Computed values

Crystal & Space group & System & Functional & Computed band gap [eV] & measured \\
\hline
orthorhombic Ag-Sn-Bi compound AgSn2Bi & Cmcm, orthorhombic & - & DFT-PBEsol & 0.0 & - \\
MnFe3PtNi3 & Imm2 & - & DFT-HSE06 & 0.0 & - \\
tetragonal U-Ni-In compound U2Ni2In & P4/mbm, tetragonal & - & DFT (LDA) & 0.0 & - \\
hexagonal platinum telluride PtTe & P63/mmc, hexagonal & - & SCAN & 0.0 & PtTe (orthorhombic): band gap = 0 eV (a metal, no gap) \\
Sr3CaZn2 & - & (110) film, about 8 Å thick & BEEF-vdW & 0.0 & - \\
monoclinic lithium zirconium titanium oxide Li4ZrTiO6 & C2, monoclinic & - & DFT-HSE06 & 4.6 & - \\
rhombohedral AgSCO3F3 & R-3, rhombohedral & free-standing 2D crystal, 1 layer & HSE06+D3(BJ) & 4.7 & - \\
tetragonal Ag-Cu compound AgCu9 & P4/m, tetragonal & (101) face, 12.2 Å film & DFT-HSE06 & 0.0 & - \\
rhombohedral magnesium lanthanum manganese oxide MgLa2MnO6 & R-3, rhombohedral & (11-20) face, 8.2 Å film & HISS & 3.7 & - \\
monoclinic tantalum cobalt silicide Ta2CoSi2 & C2/m, monoclinic & (100) face, 12.6 Å film & DFT-PBEsol & 0.0 & - \\
orthorhombic Ti-Co-Al compound TiCoAl & Cmcm, orthorhombic & (001) face, 10.0 Å film & HSE12s & 0.0 & - \\
Sc-Cu-Al compound Sc3CuAl2 & - & slab cut parallel to the (101) plane, about 12 Å thick ({310} on the underlying cubic axes), with Ga for the outermost Al & HSEsol & 0.0 & - \\
triclinic tin lead oxide SnPb5O8 & P-1, triclinic & - & DFT-HSE06 & 3.5 & - \\
La2CoRhO6 & R-3 & (11-20) surface, 5.6 Å film & HISS & 2.4 & - \\
monoclinic Ca-Ga-Al compound Ca2Ga3Al & Cm, monoclinic & - & OFR2 & 0.0 & - \\
cubic V-Ni-Ga compound VNi2Ga & Fm-3m, cubic & (110) face, 4.0 Å film & DFT-r2SCAN & 0.0 & - \\
orthorhombic Rb-Au-Sn compound Rb3AuSn4 & Pmmn, orthorhombic & - & MGGAC & 0.9 & - \\
orthorhombic Y-Ir compound Y3Ir & Pnma, orthorhombic & (100) face, 3.6 Å film & DFT-HSE06 & 0.0 & bulk Y3Ir (Pnma): band gap = 0 eV (metallic, no gap) \\
cubic V-Mo compound VMo3 & Fm-3m, cubic & (110) face, 8.7 Å film & DFT (LDA) & 0.0 & - \\
monoclinic rhodium silver fluoride RhAg2F8 & C2/m, monoclinic & - & PBEsol+DMFT & 0.0 & - \\
NiCu2Sn4 & C2/m & - & DFT-HSE06 & 0.0 & - \\
Y-In compound YIn6 & - & slab cut parallel to the (100) plane, about 10 Å thick & DFT-HSE06 & 0.0 & - \\
Pd5SnTe2 & I4/mmm & sheet, 1 layer & HISS & 0.0 & - \\
Sr2IrZn & R3m & (11-20) surface, 19.5 Å film & r²SCAN+SOC & 0.0 & - \\
Ta3WRu2 & Imma & (001) surface, 6.7 Å film & DFT-HSE06 & 0.0 & - \\
orthorhombic Ba-Pt-Zn compound BaPtZn3 & Cmc21, orthorhombic & (110) face, 8.1 Å film & DFT-HSE06 & 0.0 & - \\
monoclinic thorium zirconium titanium oxide ThZrTiO6 & Cm, monoclinic & - & DSH & 6.4 & - \\
orthorhombic Cu-Hg-Al-Ga compound Cu10Hg4AlGa & Cmmm, orthorhombic & - & HISS & 0.0 & - \\
tetragonal InAl2NP2 & I-4m2, tetragonal & (100) face, 3.7 Å film & HISS & 2.0 & - \\
monoclinic zirconium nickel sulfide Zr4NiS8 & C2/m, monoclinic & (100) face, 4.2 Å film & DFT-PBEsol & 0.0 & - \\
BSe & R3m & sheet, 2 layers & HSE06+D3 & 3.3 & - \\
cesium potassium gold arsenide Cs3K2AuAs2 & - & slab cut parallel to the (11-20) plane, about 9 Å thick (on the ordered crystal's own axes), with Ag for the outermost Au & DFT-PBEsol & 0.2 & - \\